With PBE+D3(BJ), we obtain for a Si dopant on a Bi site in rhombohedral BiSbBr6 [R3, #146] (1 in 4) a max. atomic spin moment ms of 0.251 μB. With DFT-PBEsol, we obtain for tetragonal CeMn2Ge2 [I4/mmm, #139] a max. atomic spin moment ms of 1.888 μB. Calculations on FeBr3 [R-3] with DFT (LDA) yield a max. atomic spin moment ms of 3.741 μB. In the lab, FeBr3 (R-3) shows an ordered moment of 4.9 μB (single crystal, for Fe, 4.8 K, single-crystal neutron diffraction). Calculations on a NiAs-type chromium monotelluride(11-20) slab (8.1 Å film) with DFT-HSE06 yield a max. atomic spin moment ms of 4.009 μB. With DFT-PBEsol, we obtain for rhombohedral Cr2FeCoO6 [R3, #146] a max. atomic spin moment ms of 3.410 μB. With DFT-PBEsol, we obtain for the (001) surface of CoIr2 [C2/c] (8.6 Å film) (remark: doubtful) a max. atomic spin moment ms of 1.362 μB. Calculations on a hexagonal CoFe(11-20) slab [P-6m2, #187] (3.6 Å film) with DFT-PBE (remark: doubtful) yield a max. atomic spin moment ms of 2.793 μB. With DFT-PBEsol, we obtain for an In dopant on a Mo site in a sheet of ordered W0.5Mo0.5S2 (under +1% of biaxial strain in its plane, 16.7% In) a max. atomic spin moment ms of 0.211 μB. With DFT-PBEsol, we obtain for cubic InTiF4 [P-43m, #215] a max. atomic spin moment ms of 0.865 μB. Calculations on spinel tricobalt tetraoxide with MS2 yield a max. atomic spin moment ms of 2.549 μB. As measured, it has an ordered moment of 3.26 μB (spinel, for Co, 4.2 K, Co2+ on tetrahedral A sites). With DFT-PBEsol, we obtain for an orthorhombic YMn2GeC(100) slab [Cmcm, #63] (7.4 Å film) (remark: doubtful) a max. atomic spin moment ms of 1.983 μB. Calculations on rhombohedral chromium silicon telluride [R-3, #148] with DFT-r2SCAN yield a max. atomic spin moment ms of 3.270 μB. As measured, it has an ordered moment of 2.86 μB (layered rhombohedral, single crystal, for Cr, 2 K, dc magnetization). Calculations on HgMnO3 [Pm-3m] with PBE+U yield a max. atomic spin moment ms of 2.955 μB. Calculations on the (11-20) surface of CrCdSTe [P3m1] (5.7 Å film) with DFT-PBEsol yield a max. atomic spin moment ms of 3.158 μB. With DFT-PBEsol, we obtain for MnCr2O4 [F-43m] a max. atomic spin moment ms of 3.798 μB. Calculations on A15 V3Ga [Pm-3n] with DFT-PBE yield a max. atomic spin moment ms of 0.178 μB.